| crystal | symmetry | system | theory | average volume per atom [A^3/atom] | experiment |
|---|---|---|---|---|---|
| InAl<sub>3</sub>Sb<sub>4</sub> | Pmm2 | - | HISS | 30.2 | - |
| MgTiN<sub>2</sub> | R-3m | - | r2SCAN | 9.8 | - |
| MgAt<sub>2</sub> | P4<sub>2</sub>/nmc | - | r²SCAN+D3(BJ) | 43.5 | - |
| BeZnSi<sub>2</sub>Sb<sub>4</sub> | I-4 | - | r²SCAN+SOC | 26.0 | - |
| TaV<sub>5</sub> | Cmmm | - | PBEsol | 13.8 | - |
| Cs<sub>2</sub>Cu<sub>2</sub>Cl<sub>2</sub>IBr | Amm2 | +3% uniaxial strain along [001] | PBEsol | 30.8 | - |
| Al<sub>2</sub>B<sub>3</sub>N<sub>5</sub> | Imm2 | at 6 GPa | r2SCAN | 7.4 | - |
| SrLaPt2Sb2 | P-3m1 | - | r2SCAN | 26.5 | - |
| Ti6Mn3Al2Tl | Cmmm | - | HSE06 | 15.0 | - |
| NiAgBi<sub>2</sub> | P-3m1 | - | PBEsol | 21.9 | - |
| Mo<sub>2</sub>Ge<sub>3</sub> | I4/mmm | - | HSE06 | 14.9 | - |
| Ta<sub>3</sub>W<sub>2</sub>Cu | P4/mmm | - | r2SCAN | 16.2 | - |
| Ag2O3 | Fdd2 | +3% uniaxial strain along [001] | PBEsol | 12.5 | unstrained Ag2O3 (Fdd2): volume = 12.36 Å³/atom (diffraction) |
| Pt<sub>3</sub>Se<sub>8</sub> | R-3 | - | LDA | 19.1 | - |
| RbBaSb | P4/nmm | - | r2SCAN | 51.5 | - |
| Ti3Zn2Ga | Cmmm | - | LDA | 14.5 | - |